compound; symmetry; system; measured; method; remark; result
AsIn2P; P3m1, no. 156; -; -; GFN1-xTB (tight binding); -; "elastic constant C44 15.64 GPa; Poisson's ratio (Hill average) 0.360; Vickers hardness (empirical estimate) 2.787 GPa; longitudinal speed of sound in a polycrystal 4.068 km/s; transverse speed of sound in a polycrystal 1.901 km/s; elastic Debye temperature 211.7 K"
AlAs2Ga2Sb; P3m1, no. 156; -; -; DFT (LDA); -; "elastic constant C44 34.99 GPa; Poisson's ratio (Hill average) 0.256; Vickers hardness (empirical estimate) 5.816 GPa; longitudinal speed of sound in a polycrystal 4.835 km/s; transverse speed of sound in a polycrystal 2.769 km/s; elastic Debye temperature 316.9 K"
Cs2HgSe; Fm-3m; -; -; vdW-DF-C09; -; "elastic constant C44 20.84 GPa; Poisson's ratio (Hill average) 0.310; longitudinal speed of sound in a polycrystal 2.493 km/s; transverse speed of sound in a polycrystal 1.309 km/s; elastic Debye temperature 132.0 K"
GaAlBN3; P3m1; -; -; PET-OMAD-S (machine-learned potential); -; "elastic constant C44 104.3 GPa; Poisson's ratio (Hill average) 0.308; Vickers hardness (empirical estimate) 14.76 GPa; longitudinal speed of sound in a polycrystal 8.871 km/s; transverse speed of sound in a polycrystal 4.676 km/s; elastic Debye temperature 741.3 K"
δ-YH2; Fm-3m; -; Debye temperature = 537 K; optB88-vdW; -; "elastic constant C44 72.14 GPa; Poisson's ratio (Hill average) 0.248; longitudinal speed of sound in a polycrystal 6.154 km/s; transverse speed of sound in a polycrystal 3.561 km/s; elastic Debye temperature 521.1 K"
AlB4N5; R3m; -; -; PET-MAD-S 1.6 (machine-learned potential); -; "elastic constant C44 179.1 GPa; Poisson's ratio (Hill average) 0.193; Vickers hardness (empirical estimate) 36.36 GPa; longitudinal speed of sound in a polycrystal 13.55 km/s; transverse speed of sound in a polycrystal 8.359 km/s; elastic Debye temperature 1452 K"
C3Sn; P-4m2, no. 115; -; -; PET-OMAD-S (machine-learned potential); -; "elastic constant C44 154.1 GPa; Poisson's ratio (Hill average) 0.251; Vickers hardness (empirical estimate) 18.03 GPa; longitudinal speed of sound in a polycrystal 7.539 km/s; transverse speed of sound in a polycrystal 4.345 km/s; elastic Debye temperature 663.3 K"
zinc-blende SiSn; -; -; -; WC; -; "elastic constant C44 47.79 GPa; Poisson's ratio (Hill average) 0.244; Vickers hardness (empirical estimate) 5.777 GPa; longitudinal speed of sound in a polycrystal 4.998 km/s; transverse speed of sound in a polycrystal 2.907 km/s; elastic Debye temperature 320.4 K"
Sr2NbSnO6; P4/mmm; -; -; MACE-MPA-0 (machine-learned potential); -; elastic constant C44 54.66 GPa
hcp zinc; P6_3/mmc, no. 194; -; C44 = 38.3 GPa (hcp), Poisson's ratio = 0.249 (hcp, polycrystal, 293 K), longitudinal speed of sound = 4.17 km/s (plate (bulk) velocity), transverse speed of sound = 2.44 km/s (polycrystal, 295 K), Debye temperature = 240 K (hcp, calorimetric); PET-OMAD-S (machine-learned potential); -; "elastic constant C44 25.39 GPa; Poisson's ratio (Hill average) 0.415; longitudinal speed of sound in a polycrystal 3.838 km/s; transverse speed of sound in a polycrystal 1.462 km/s; elastic Debye temperature 204.8 K"
Ge3Si7; R3m, no. 160; -; -; PET-MAD-S 1.6 (machine-learned potential); -; "elastic constant C44 45.35 GPa; Poisson's ratio (Hill average) 0.244; Vickers hardness (empirical estimate) 7.665 GPa; longitudinal speed of sound in a polycrystal 6.744 km/s; transverse speed of sound in a polycrystal 3.924 km/s; elastic Debye temperature 470.7 K"
HgMgTe3Zn; P3m1, no. 156; -; -; PET-OMAD-S (machine-learned potential); -; "elastic constant C44 11.09 GPa; Poisson's ratio (Hill average) 0.352; longitudinal speed of sound in a polycrystal 3.143 km/s; transverse speed of sound in a polycrystal 1.504 km/s; elastic Debye temperature 158.7 K"
GeSe4Sn; P-3m1, no. 164; -; -; DFT (LDA); doubtful: it relaxed to a cell whose proportions differ from the given one's by over 8%; "elastic constant C44 11.63 GPa; Poisson's ratio (Hill average) 0.358"
AlCa2O6Ta; P4/mmm, no. 123; -; -; MACE-MPA-0 (machine-learned potential); -; elastic constant C44 78.56 GPa
CdO2TeTi; P4/mmm, no. 123; -; -; MACE-MPA-0 (machine-learned potential); -; "elastic constant C44 15.23 GPa; Poisson's ratio (Hill average) 0.294"
AuNa3O2; R-3c, no. 167; -; -; MACE-MPA-0+D3(BJ) (machine-learned potential); -; "elastic constant C44 6.90 GPa; Poisson's ratio (Hill average) 0.398; longitudinal speed of sound in a polycrystal 3.419 km/s; transverse speed of sound in a polycrystal 1.409 km/s; elastic Debye temperature 190.1 K"
O9TeW2; P-3m1, no. 164; -; -; PET-OMAD-S (machine-learned potential); -; "elastic constant C44 204.5 GPa; Poisson's ratio (Hill average) 0.264; longitudinal speed of sound in a polycrystal 7.739 km/s; transverse speed of sound in a polycrystal 4.380 km/s; elastic Debye temperature 601.8 K"
NaAg4Sb2; R-3m; -; -; PET-OMat-S (machine-learned potential); -; elastic constant C44 5.36 GPa
CoNi2Pd; R3m, no. 160; -; -; EAM (force field); -; "elastic constant C44 53.61 GPa; Poisson's ratio (Hill average) 0.334; longitudinal speed of sound in a polycrystal 4.996 km/s; transverse speed of sound in a polycrystal 2.493 km/s; elastic Debye temperature 362.2 K"
TaWC2; P4/mmm; -; -; PET-OMat-S (machine-learned potential); -; elastic constant C44 125.3 GPa
LiNa3S4; P-3m1, no. 164; -; -; SevenNet-l3i5+D3(BJ) (machine-learned potential); -; "elastic constant C44 10.75 GPa; Poisson's ratio (Hill average) 0.328; longitudinal speed of sound in a polycrystal 4.606 km/s; transverse speed of sound in a polycrystal 2.330 km/s; elastic Debye temperature 289.4 K"
AsGa2Sb; R3m, no. 160; at the lattice parameters of In2AsSb; -; PET-MAD-S 1.6 (machine-learned potential); -; "elastic constant C44 25.10 GPa; Poisson's ratio (Hill average) 0.096; longitudinal speed of sound in a polycrystal 3.649 km/s; transverse speed of sound in a polycrystal 2.440 km/s; elastic Debye temperature 251.2 K"
BiSb (bismuth antimonide); R3m, no. 160; -; -; DFT-PBEsol; -; elastic constant C44 24.79 GPa
N7Sc6Y; R-3m, no. 166; -; -; PET-OMAD-S (machine-learned potential); -; "elastic constant C44 158.1 GPa; Poisson's ratio (Hill average) 0.183; longitudinal speed of sound in a polycrystal 9.306 km/s; transverse speed of sound in a polycrystal 5.798 km/s; elastic Debye temperature 840.9 K"